{"compound": "SrGeSSe", "space_group": "P4/mmm", "method": "PBEsol", "ΔHf [eV/atom]": -1.05}
{"compound": "Heusler MnRh₂Al", "method": "HISS", "average volume per atom [Å³/atom]": 13.7}
{"compound": "MnFeIrSn", "space_group": "Pmmm", "method": "MACE-MPA-0 (machine-learned potential)", "average volume per atom [Å³/atom]": 15.0}
{"compound": "Ge6SiC", "space_group": "P3m1", "system": "+0.75% biaxial strain in the (0001) plane", "method": "GFN1-xTB (tight binding)", "calculated energy band gap [eV]": 0.00}
{"compound": "Sc₂AsPS₈", "space_group": "P1", "method": "MACE-MPA-0+D3(BJ) (machine-learned potential)", "bulk modulus K [GPa]": 30}
{"compound": "Ba4Tl3InBiAs3", "space_group": "Cm", "method": "PBEsol", "mean As–neighbor distance (6 nearest neighbors) [Å]": 3.079, "mean Bi–neighbor distance (6 nearest neighbors) [Å]": 3.232}
{"compound": "K₂Ag₂ZrS₄", "space_group": "C222", "method": "PBEsol", "average ε∞": 4.936, "static refractive index n(0) averaged over directions": 2.222}
{"compound": "K₂Li₂PtO₄", "space_group": "C2/m", "method": "LDA", "remark": "doubtful: it includes the strain energy of another functional's geometry", "ΔHf [eV/atom]": -1.60}
{"compound": "Hf3TiO8", "space_group": "C2/m", "system": "-0.8% biaxial strain in the (001) plane", "method": "r2SCAN+D3(BJ)", "strain-induced change in total energy [meV per atom]": 1.534, "average in-plane stress (tensile positive) [GPa]": -2.571}
{"compound": "SrGeAs₂O₈", "space_group": "C2/m", "method": "PBEsol+U", "electron effective mass [mₑ]": 0.43}
{"compound": "LiBC₄As₄", "space_group": "P-43m", "method": "B3LYP", "remark": "without LO-TO splitting", "highest Γ-point phonon frequency [cm^-1]": 1337}
{"compound": "silver niobate", "space_group": "P4mm", "method": "PET-OMAD-S (machine-learned potential)", "average volume per atom [Å³/atom]": 12.4, "experiment": "AgNbO3 (Pbcm): volume = 12.15 Å³/atom (292 K, diffraction)"}
{"compound": "Sc₂AlN₃", "space_group": "C2/m", "system": "+2.25% shear strain between [010] and [100]", "method": "r2SCAN", "remark": "without LO-TO splitting", "highest Γ-point phonon frequency [cm^-1]": 765}
{"compound": "Hf₃TiP₄", "space_group": "P3m1", "system": "at 7.5 GPa", "method": "MACE-MPA-0 (machine-learned potential)", "average volume per atom [Å³/atom]": 16.4}
{"compound": "Al₅N₂As₃", "space_group": "R3m", "method": "r2SCAN", "average volume per atom [Å³/atom]": 17.4}
{"compound": "VSi", "space_group": "P2₁3", "method": "PET-OMAD-S (machine-learned potential)", "G_Hill [GPa]": 66.46, "Hill Young's modulus EH [GPa]": 177.3, "elastic stiffness coefficient c11 [GPa]": 306.2, "elastic stiffness coefficient c12 [GPa]": 113.9, "elastic stiffness coefficient c44 [GPa]": 51.70, "Poisson's ratio (Voigt–Reuss–Hill average)": 0.334}
{"compound": "RuO2", "space_group": "P42/mnm", "method": "WC", "ΔHf [eV/atom]": -1.27, "experiment": "formation enthalpy = -305.1 kJ/mol (298 K, Kubaschewski thermochemical tables)"}
{"compound": "Cd2Sn2S3Se", "space_group": "R3m", "method": "optB88-vdW", "ΔHf [eV/atom]": -0.61}
{"compound": "RbAgC₂", "space_group": "P4/mmm", "method": "PBE0", "lowest optical-branch frequency at the BZ center (negative for an imaginary mode) [cm^-1]": 44.60}
{"compound": "MgY₂SiN₄", "space_group": "I-42m", "method": "r2SCAN+D3(BJ)-ATM", "electron effective mass [mₑ]": 0.31}
{"compound": "Sc₆Tl₂InS₃", "space_group": "C2/m", "method": "r2SCAN", "density of electronic states g(E) within roughly 0.4 eV on either side of the Fermi level [states/eV per atom]": 0.476}
{"compound": "AuSnSb", "space_group": "P3m1", "system": "at 6 GPa", "method": "PBEsol", "lowest optical-branch frequency at the BZ center (negative for an imaginary mode) [cm^-1]": 113.1}
{"compound": "Sc2Rh3Ge", "space_group": "R-3m", "method": "PBEsol", "bulk modulus K [GPa]": 174}
{"compound": "chromium ditelluride", "space_group": "Pa-3", "method": "r2SCAN+rVV10", "average volume per atom [Å³/atom]": 24.8}
{"compound": "Ba₂SrRuO₆", "space_group": "I4/m", "system": "-1% biaxial strain in the (001) plane", "method": "PBEsol", "remark": "not the ground state", "net magnetization [Bohr magnetons per atom]": 0.20}
{"compound": "Cd₃HgTe₄", "space_group": "Pm", "method": "r2SCAN", "cell length a [Å]": 7.603, "length of lattice vector b [Å]": 4.636, "lattice parameter c [Å]": 8.022, "mass per unit volume [g/cc]": 6.156, "mean nearest-neighbour (NN) spacing [Å]": 2.839, "lattice parameter β (conventional cell) [°]": 90.00}
{"compound": "Ba2Ag5BiSe5S", "space_group": "Cm", "method": "r2SCAN", "cell length a [Å]": 14.21, "length of lattice vector b [Å]": 4.375, "lattice parameter c [Å]": 11.69, "mass per unit volume [g/cc]": 6.645, "mean nearest-neighbour (NN) spacing [Å]": 2.761, "lattice parameter β (conventional cell) [°]": 94.59}
{"compound": "ScPt₂Ga₄", "space_group": "R-3m", "method": "PBEsol", "elastic stiffness coefficient c33 [GPa]": 211.1, "elastic stiffness coefficient c44 [GPa]": 35.05, "Poisson's ratio (Voigt–Reuss–Hill average)": 0.357, "longitudinal wave velocity of the polycrystalline aggregate [km/s]": 4.321, "aggregate shear-wave velocity VS [km/s]": 2.036, "elastic Debye temperature θD [K]": 268.7}
{"compound": "tantalum phosphide", "space_group": "I4₁md", "system": "-1.6% uniaxial strain along [110]", "method": "r2SCAN", "calculated energy band gap [eV]": 0.00, "experiment": "unstrained TaP (I41md): band gap = 0 eV (metallic, no gap)"}
{"compound": "RbK₅P₂", "space_group": "P3m1", "method": "PET-OMat-S (machine-learned potential)", "lowest optical-branch frequency at the BZ center (negative for an imaginary mode) [cm^-1]": 48.93}
{"compound": "FeRuB2", "space_group": "Imm2", "method": "PBEsol", "bulk modulus K [GPa]": 298}
{"compound": "In₂GaN₂As", "space_group": "P3m1", "method": "HSE06", "average volume per atom [Å³/atom]": 17.7}